DFT results

wurtzite gallium monoarsenide in P6<sub>3</sub>mc | GGA-PBE | theoretical smallest direct gap: 0.175 eV; vs experiment: GaAs (cubic, F-43m): band gap = 1.42 eV (direct)
trigonal Ga<sub>3</sub>InN<sub>4</sub> in P3m1, in the InAl<sub>3</sub>N<sub>4</sub> lattice | r²SCAN | theoretical smallest direct gap: 1.342 eV; vs experiment: Ga3InN4 (alloy, P63mc): band gap = 2.55 eV (film, 105 nm, 295 K, optical transmission)
orthorhombic CuK<sub>2</sub>As in Cmcm, at 1.5 GPa | GGA-PBEsol | theoretical smallest direct gap: 1.165 eV
cubic Pb<sub>2</sub>LiO<sub>6</sub>I in Fm-3m, ε<sub>biax</sub> = +3% in the (111) plane, all other strains zero | HSE06@PBE | theoretical smallest direct gap: 3.811 eV
VReS2Se2, sheet, on the lattice of MoReS2Se2 | DFT-LDA | theoretical smallest direct gap: 1.289 eV
CuAu-ordered GaAlN<sub>2</sub> | DFT-LDA | theoretical smallest direct gap: 2.961 eV
orthorhombic HfZrO<sub>4</sub> (hafnium zirconate) in Cmmm, +1.5% biaxial strain parallel to (001) | PBE0@PBE | theoretical smallest direct gap: 6.279 eV
tetragonal KNbF<sub>6</sub> (potassium hexafluoroniobate(V)) in P4<sub>2</sub>/mcm | HSE06@PBE | theoretical smallest direct gap: 8.244 eV
rhombohedral Ge<sub>3</sub>Si<sub>3</sub>N<sub>8</sub> in R3, -2.4% biaxial strain parallel to (10-10) | PBE0@PBE | theoretical smallest direct gap: 5.588 eV
ordered InGa₀.₅Al₀.₅S₃ in P6̄m2 | HSE06@PBE | theoretical smallest direct gap: 1.306 eV
monoclinic ScAlO<sub>3</sub> (scandium orthoaluminate) in Cm, in the InAlO<sub>3</sub> lattice | rSCAN | theoretical smallest direct gap: 3.495 eV
tetragonal Na<sub>3</sub>Cl<sub>2</sub>F in I4/mmm, in the Ag<sub>3</sub>Cl<sub>2</sub>F lattice | GW (G0W0 from PBE) | theoretical smallest direct gap: 8.288 eV
monoclinic GeSi<sub>3</sub>O<sub>8</sub> in C2/m, +1.5% biaxial strain parallel to (010) | HSE | theoretical smallest direct gap: 5.417 eV
W4S3Se5 in P3m1 | AM05 | theoretical smallest direct gap: 0.959 eV
monoclinic AlIn<sub>3</sub>N<sub>4</sub> in Pm, ε<sub>biax</sub> = +3% in the (001) plane, all other strains zero | r²SCAN | theoretical smallest direct gap: 0.547 eV
anticotunnite dicesium selenide, relaxed from Pnma | r²SCAN | theoretical smallest direct gap: 2.418 eV
orthorhombic BiAgK<sub>2</sub> in Cmcm, +0.75% uniaxial deformation along [100] | GGA-PBEsol | theoretical smallest direct gap: 0.907 eV
vacancy-ordered double perovskite potassium hexachlorotitanate(IV) | HSE | theoretical smallest direct gap: 3.494 eV
monoclinic SiGe<sub>5</sub>N<sub>8</sub> in Pm, -1.5% biaxial strain parallel to (001) | HSE06@PBE | theoretical smallest direct gap: 4.183 eV
trigonal Hf<sub>5</sub>S<sub>6</sub>Se<sub>4</sub> in P-3m1, P-3m1 ordered phase, 40% dissimilar pairs | optB88-vdW | theoretical smallest direct gap: 1.278 eV
alpha-LiAlO2 in R-3m, -1.2% biaxial strain in the (0001) plane | HSE06@PBE | theoretical smallest direct gap: 8.662 eV
rutile tin(IV) oxide in P4<sub>2</sub>/mnm | GW (G0W0 from PBEsol) | theoretical smallest direct gap: 2.429 eV; vs experiment: band gap = 3.6 eV (n-type)
rhombohedral GaIn<sub>3</sub>O<sub>6</sub> in R3 | optB88-vdW | theoretical smallest direct gap: 1.588 eV
Bi<sub>2</sub>PbTe<sub>4</sub>, freestanding sheet | GGA-PBEsol | theoretical smallest direct gap: 1.198 eV